DFT results

Compound	Space group	Case	Method	Remark	Result	experimental value
SnGeS$_{2}$Se$_{2}$	-	two-dimensional (2D) nanosheet, uniaxially strained by -2% along a shortest lattice vector	r2SCAN	-	unit-cell parameter a 3.562 Å; lattice constant b 6.329 Å; average nearest-neighbour interatomic distance 2.514 Å; thickness t measured between outermost atomic centres 3.190 Å; shortest Ge–X distance (X in the first shell) 2.458 Å; largest Ge–ligand distance in the first coordination shell 2.567 Å	-
WS$_{2}$	-	two-dimensional (2D) nanosheet	PBEsol	-	unit-cell parameter a 3.146 Å; average nearest-neighbour interatomic distance 2.400 Å; thickness t measured between outermost atomic centres 3.137 Å; shortest S–X distance (X in the first shell) 2.400 Å; largest S–ligand distance in the first coordination shell 2.400 Å	-
monoclinic Na$_{2}$CO$_{3}$	-	ε$_{biax}$ = -1.5% in the (001) plane	r2SCAN	-	unit-cell parameter a 8.680 Å; lattice constant b 5.197 Å; c-axis length 6.039 Å; density 2.653 g/cc; average nearest-neighbour interatomic distance 1.657 Å; shortest O–X distance (X in the first shell) 1.285 Å	Na2CO3 (C2/m): a = 8.92, b = 5.245, c = 6.05 Å (single crystal, 295 K, single-crystal X-ray diffraction, on the paper's own axes); unstrained Na2CO3 (C2/m): density 2532 kg/m³ (293 K)
Sn$_{2}$Cu$_{3}$Ag$_{3}$	R$\bar{3}$m	-	PBE	-	unit-cell parameter a 4.595 Å; c-axis length 22.57 Å; density 9.074 g/cc; average nearest-neighbour interatomic distance 2.706 Å	-
NbAlO$_{4}$	P2$_{1}$/c	-	r2SCAN	-	unit-cell parameter a 4.805 Å; lattice constant b 4.869 Å; c-axis length 4.828 Å; density 5.410 g/cc; average nearest-neighbour interatomic distance 1.913 Å; conventional unit cell angle β 91.92 °	-
InS	C2/m	ε$_{biax}$ = +0.5% in the (001) plane	PBE+D3(BJ)	-	unit-cell parameter a 11.75 Å; lattice constant b 3.993 Å; c-axis length 4.194 Å; density 5.309 g/cc; average nearest-neighbour interatomic distance 2.554 Å; shortest In–X distance (X in the first shell) 2.554 Å	unstrained InS (orthorhombic, Pnnm): density 5.2 g/cm³ (298 K)
In$_{4}$P$_{3}$Sb	Amm2	-	PBE	-	unit-cell parameter a 4.328 Å; lattice constant b 8.681 Å; c-axis length 12.28 Å; density 4.853 g/cc; average nearest-neighbour interatomic distance 2.617 Å	-
NbLaSe$_{4}$	P$\bar{4}$m2	-	PBEsol	-	unit-cell parameter a 4.599 Å; c-axis length 7.080 Å; density 6.072 g/cc; average nearest-neighbour interatomic distance 2.750 Å; shortest Se–X distance (X in the first shell) 2.608 Å; largest Se–ligand distance in the first coordination shell 3.300 Å	-
Ti$_{2}$HfN$_{3}$	P$\bar{3}$m1	-	PBEsol	-	unit-cell parameter a 3.059 Å; c-axis length 7.423 Å; density 8.733 g/cc; average nearest-neighbour interatomic distance 2.143 Å	-
Os$_{4}$KCsO$_{12}$	I$\bar{4}$m2	-	PBEsol	doubtful: the cells may differ in a second way, such as a distortion that only some of them made, so their differences needn't come from the stated change	unit-cell parameter a 7.132 Å; c-axis length 10.12 Å; avg. NN distance at the K site (6 neighbors) 3.120 Å	-
CdMn2O5	Cmcm	-	PBE+U	-	unit-cell parameter a 3.813 Å; lattice constant b 9.960 Å; c-axis length 10.45 Å	-
Ga$_{2}$In$_{2}$SeTe$_{3}$	Fmm2	ε$_{biax}$ = +1.5% in the (100) plane	r2SCAN	-	unit-cell parameter a 7.028 Å; lattice constant b 11.93 Å; c-axis length 11.81 Å; density 5.575 g/cc; average nearest-neighbour interatomic distance 2.852 Å; shortest In–X distance (X in the first shell) 2.607 Å	-